LaYCu2O4 [P-3m1], (11-20) surface, 7.3 Å film by r2SCAN meta-GGA → surface energy 0.84 J/m²
Rb4Hg2O (010) surface [C2/m, #12], 8.5-Å-thick slab by HSE06 hybrid DFT (remark: doubtful: the cells may differ in a second way, such as a distortion that only some of them made, so their differences needn't come from the stated change) → calculated band gap 0.19 eV
Cd7Se5Te2 [R3m] by DFT (PBEsol) → calculated gap between filled and empty levels 0.038 eV
ordered Ga0.5Al0.5As0.125P0.125Sb0.75 [Cm, #8] by r2SCAN meta-GGA → density 4.639 g/cm³, mean distance to the nearest neighbour 2.564 Å, lattice constant a 29.00 Å, lattice constant b 4.246 Å, lattice constant c 7.352 Å, β of the conventional cell 104.7 °
In2Ga5Sb7 [Cm] by HSE06 hybrid DFT → calculated widest gap near the Fermi level 0.320 eV, calculated gap between filled and empty levels 0.320 eV
Hf2Zr2VS10 [C2/m, #12], titanium-on-zirconium substitution (Ti_Zr), on 1 of 4 sublattice sites by rVV10 → substitution energy 0.71 eV
KIrTeSe [C2/m, #12] by DFT (PBEsol) → energy of mixing from KIrTe2 and KIrSe2 in the R-3m structure 28.62 meV/atom
ordered In0.625Ga0.375P0.5As0.5 [P3m1, #156], aluminum-on-indium substitution (Al_In) (site 3 of 5), on 1 of 15 sublattice sites by HSE12s → calculated widest gap near the Fermi level 1.004 eV, calculated gap between filled and empty levels 1.004 eV
La2ZnTiO6 [P21/c], Cl substituting for O (site 3 of 3), 1 in 24 by r2SCAN50 (remark: doubtful) → calculated widest gap near the Fermi level 6.053 eV; vs experimental value: undoped La2ZnTiO6 (P21/c): band gap 3.9 eV (powder, diffuse reflectance)
ordered Mg0.75Zn0.25O (100) surface [P4/nmm, #129], 6.0-Å-thick slab by HSE06 hybrid DFT → ionization energy 5.47 eV
ordered Ga0.8Al0.2As0.2Sb0.8 [Cm, #8] by WC → density of states within about 0.4 eV of the Fermi level 0.051 states/eV per atom
Mn4AlFeCo2C8 [C2, #5] by DFT (PBEsol) (remark: doubtful) → largest spin moment on one atom 0.050 μB
MoGe2O6 [C2/c], (001) surface, 7.9 Å film by r2SCAN meta-GGA → magnetic moment 0.07 μB per atom
Mg2LaNi9 [R-3m], neutral Ni vacancy (site 2 of 3), 36-atom cell by DFT (PBEsol) → density of states within about 0.4 eV of the Fermi level 1.096 states/eV per atom, spin polarisation near the Fermi level -10.04 %, net spin moment of the cell 2.978 μB, largest spin moment on one atom 0.153 μB
MgSn5 [P-62m] by r2SCAN meta-GGA → formation energy 0.16 eV per atom
MoCo5PtAl [Amm2, #38], neutral antisite cobalt on the molybdenum sublattice (Co_Mo), cell size N_atoms = 32 by DFT (PBEsol) → mean outward shift of the defect site's first shell of neighbours -0.035 Å, largest shift of a host atom 0.052 Å
Zr2TaMoC4 [P1, #1], niobium-on-tantalum substitution (Nb_Ta), on 1 of 4 sublattice sites by DFT (PBEsol) (remark: doubtful: the cells may differ in a second way, such as a distortion that only some of them made, so their differences needn't come from the stated change) → substitution energy 0.16 eV
Ba3ScAlO6 [Cmcm, #63] by HSE06 hybrid DFT → calculated band gap 3.14 eV
Ca2PtPd3Ga4 [C222, #21] by DFT (PBEsol) → density of states within about 0.4 eV of the Fermi level 0.450 states/eV per atom
Ta2TiCr3P3 [Amm2] by r2SCAN meta-GGA → density 9.373 g/cm³, mean distance to the nearest neighbour 2.408 Å, lattice constant a 3.270 Å, lattice constant b 11.16 Å, lattice constant c 6.394 Å, mean distance from Ta to its 11 nearest neighbours 2.685 Å
Ga3BN3P (11-20) surface [P3m1, #156], 6.4-Å-thick slab by DFT (PBEsol) → electron affinity 4.07 eV
NbAgGe2 [P4/nmm, #129] by HSE06 hybrid DFT → density of states within about 0.4 eV of the Fermi level 0.250 states/eV per atom
rhombohedral boron nitride by r2SCAN meta-GGA → calculated widest gap near the Fermi level 4.656 eV, calculated gap between filled and empty levels 4.656 eV; vs experimental value: optical gap 5.95 eV (3-layer polytype, 8 K, micro-photoluminescence)
ordered In2S0.5SeTe1.5 [Cm, #8], bismuth-on-tellurium substitution (Bi_Te) (site 1 of 3), on 1 of 9 sublattice sites by r2SCAN+D3(BJ) → density of states within about 0.4 eV of the Fermi level 0.240 states/eV per atom
Li2RaGeSe4 [I-42m, #121] by DFT (PBEsol) → calculated smallest direct gap 1.306 eV
Zr5Ti3N8 [Cmm2], Mo substituting for Zr (site 1 of 4), 1 in 10 by HSE06 hybrid DFT → density of states within about 0.4 eV of the Fermi level 0.285 states/eV per atom
Ta2WMo2 [Fmm2, #42] by EAM (force field) → bulk modulus 246 GPa
Ag8As [I4/mmm, #139] by DFT (PBEsol) → formation energy 0.04 eV per atom
HfCuGeSi [P4/nmm], (101) surface, 10.3 Å film by r2SCAN meta-GGA → work function 4.93 eV
TaCo2B4 (001) surface [Immm, #71], 18.5-Å-thick slab by r2SCAN meta-GGA → work function 5.00 eV
Mg2NiAl3 [P6_3/mmc, #194], calcium-on-magnesium substitution (Ca_Mg), Ca doping level: 8.33% by HSE06 hybrid DFT → density of states within about 0.4 eV of the Fermi level 0.249 states/eV per atom
V4C3Si [P6_3/mmc, #194] by rSCAN → density of states within about 0.4 eV of the Fermi level 0.610 states/eV per atom